| formula | symmetry | system | experiment | method | remark | result |
|---|---|---|---|---|---|---|
| CuAlTe2 | Pm | at 1.5 GPa | - | r²SCAN+D3(BJ) | - | lowest optical-branch frequency at the BZ center (negative for an imaginary mode) 24.47 cm⁻¹ |
| rhombohedral BeZn3Te4 (beryllium zinc telluride) | R3m | - | - | r²SCAN | - | lowest optical-branch frequency at the BZ center (negative for an imaginary mode) 37.52 cm⁻¹ |
| tetragonal CoAlGe (cobalt aluminum germanide) | P4/nmm | - | - | PET-OMat-S (machine-learned potential) | - | lowest optical-branch frequency at the BZ center (negative for an imaginary mode) 134.2 cm⁻¹ |
| trigonal Al3B3As4Sb2 | P3m1 | +0.75% biaxial strain in the (0001) plane | - | GGA-PBEsol | - | lowest optical-branch frequency at the BZ center (negative for an imaginary mode) 39.01 cm⁻¹ |
| tetragonal intermetallic LaSc2Ga2 | I4/mmm | - | - | r²SCAN | - | lowest optical-branch frequency at the BZ center (negative for an imaginary mode) 108.6 cm⁻¹ |
| BeCN2 | I-4m2 | - | - | GGA-PBEsol | - | lowest optical-branch frequency at the BZ center (negative for an imaginary mode) 359.6 cm⁻¹; mean electronic dielectric constant ε∞ 3.734; long-wavelength index of refraction (isotropic average) 1.932; optical birefringence (extraordinary minus ordinary) 0.711 |
| SrSiN2 | I-42d | - | - | PET-OMat-S+D3(BJ) (machine-learned potential) | - | lowest optical-branch frequency at the BZ center (negative for an imaginary mode) 135.9 cm⁻¹ |
| Pb2Ge2STe3 | R3m | +3.6% biaxial strain in the (0001) plane, other dimensions held | - | GGA-PBEsol | - | lowest optical-branch frequency at the BZ center (negative for an imaginary mode) -30.82 cm⁻¹ |
| orthorhombic ordered ZnSe0.75Te0.25 | Pmm2 | - | - | r²SCAN | - | lowest optical-branch frequency at the BZ center (negative for an imaginary mode) 55.18 cm⁻¹; lattice thermal conductivity at 300 K, averaged over x, y and z 12.67 W m⁻¹ K⁻¹; orientation-averaged phonon thermal conductivity at 300 K for isotopically pure material 13.23 W m⁻¹ K⁻¹ |
| InAlP2 | I-42d | +3% biaxial strain in the (001) plane, other dimensions held | - | GGA-PBEsol | - | lowest optical-branch frequency at the BZ center (negative for an imaginary mode) 84.01 cm⁻¹ |
| tetragonal CoNiTe2O2 | P4mm | -1.2% biaxial strain in the (001) plane | - | r²SCAN | doubtful | lowest optical-branch frequency at the BZ center (negative for an imaginary mode) -323.3 cm⁻¹ |
| monoclinic YInSc2Al2N6 | Cm | +1.5% shear strain between [001] and [010] | - | GGA-PBEsol | - | lowest optical-branch frequency at the BZ center (negative for an imaginary mode) 131.9 cm⁻¹; mean electronic dielectric constant ε∞ 8.560; long-wavelength index of refraction (isotropic average) 2.926 |
| tetragonal intermetallic Ti3ReCo2 | P4/mmm | - | - | PET-OMat-S (machine-learned potential) | - | lowest optical-branch frequency at the BZ center (negative for an imaginary mode) 95.88 cm⁻¹ |
| trigonal BaCu2Se2 (barium copper selenide) | P-3m1 | on the lattice of SrCu2Se2 | - | GGA-PBEsol | - | lowest optical-branch frequency at the BZ center (negative for an imaginary mode) 44.67 cm⁻¹ |
| trigonal Nb5TiCN5 | P3m1 | - | - | PET-OMat-S (machine-learned potential) | - | lowest optical-branch frequency at the BZ center (negative for an imaginary mode) 83.01 cm⁻¹ |
| cubic Be3ZnSe4 (beryllium zinc selenide) | P-43m | at 10 GPa | - | PET-OMat-S (machine-learned potential) | - | lowest optical-branch frequency at the BZ center (negative for an imaginary mode) 88.10 cm⁻¹ |
| tetragonal intermetallic NbRhNi | I4mm | - | - | GGA-PBEsol | - | lowest optical-branch frequency at the BZ center (negative for an imaginary mode) 173.2 cm⁻¹ |
| orthorhombic YIn2AlN4 (yttrium indium aluminum nitride) | Cmmm | - | - | r²SCAN | - | lowest optical-branch frequency at the BZ center (negative for an imaginary mode) 66.83 cm⁻¹ |
| tetragonal intermetallic HfAu5Al4 | P4/mmm | - | - | GGA-PBEsol | - | lowest optical-branch frequency at the BZ center (negative for an imaginary mode) 25.07 cm⁻¹ |
| orthorhombic LiHTe | Ama2 | - | - | GGA-PBEsol | - | lowest optical-branch frequency at the BZ center (negative for an imaginary mode) 52.39 cm⁻¹; mean electronic dielectric constant ε∞ 4.306; long-wavelength index of refraction (isotropic average) 2.075 |
| rhombohedral TeSeO6 | R-3 | - | - | LDA | - | lowest optical-branch frequency at the BZ center (negative for an imaginary mode) 216.0 cm⁻¹ |
| tetragonal Ag2HgSnS4 (silver mercury tin sulfide) | I-42m | - | - | optB88-vdW | - | lowest optical-branch frequency at the BZ center (negative for an imaginary mode) 22.79 cm⁻¹ |
| YScN2 | Pmmn | +1.5% biaxial strain in the (001) plane | - | GGA-PBEsol | doubtful: two programs disagree under PBEsol | lowest optical-branch frequency at the BZ center (negative for an imaginary mode) -46.05 cm⁻¹ |
| rhombohedral LaIrH6 (lanthanum iridium hydride) | R-3m | - | - | MACE-MPA-0 (machine-learned potential) | - | lowest optical-branch frequency at the BZ center (negative for an imaginary mode) 60.10 cm⁻¹ |
| monoclinic AgGaSe2O8 | C2/m | -2% biaxial strain in the (001) plane | - | r²SCAN | - | lowest optical-branch frequency at the BZ center (negative for an imaginary mode) 48.26 cm⁻¹; mean electronic dielectric constant ε∞ 3.305; long-wavelength index of refraction (isotropic average) 1.818 |
| monoclinic intermetallic Ti10CdIn | C2/m | -3% uniaxial strain along [100] | - | GGA-PBEsol | - | lowest optical-branch frequency at the BZ center (negative for an imaginary mode) 70.80 cm⁻¹ |
| orthorhombic TiO2 (titanium oxide) | Pna21 | +2% uniaxial strain along [010] | unstrained TiO2 (P42/mnm): electronic permittivity 6.34 (average over crystal directions); unstrained TiO2 (anatase, I41/amd): refractive index 2.6 (at 589 nm, natural mineral) | GGA-PBEsol | - | lowest optical-branch frequency at the BZ center (negative for an imaginary mode) 31.78 cm⁻¹; mean electronic dielectric constant ε∞ 3.211; long-wavelength index of refraction (isotropic average) 1.792 |
| rhombohedral InGa5BAs7 | R3m | +1.5% uniaxial strain along [0001] | - | PET-OMAD-S+D3(BJ) (machine-learned potential) | - | lowest optical-branch frequency at the BZ center (negative for an imaginary mode) 28.20 cm⁻¹ |
| orthorhombic intermetallic Ta2PtPd | Cmmm | +0.5% biaxial strain in the (001) plane | - | optB88-vdW | - | lowest optical-branch frequency at the BZ center (negative for an imaginary mode) 60.73 cm⁻¹ |
| tetragonal intermetallic SrMgHfPt2 | I-4m2 | - | - | MACE-MPA-0 (machine-learned potential) | - | lowest optical-branch frequency at the BZ center (negative for an imaginary mode) 81.85 cm⁻¹ |
| rhombohedral IrAlF6 (iridium aluminum fluoride) | R-3 | - | - | r²SCAN | - | lowest optical-branch frequency at the BZ center (negative for an imaginary mode) 168.8 cm⁻¹ |
| tetragonal intermetallic In2SnPb | I-4m2 | - | - | HSE06 | - | lowest optical-branch frequency at the BZ center (negative for an imaginary mode) 58.93 cm⁻¹ |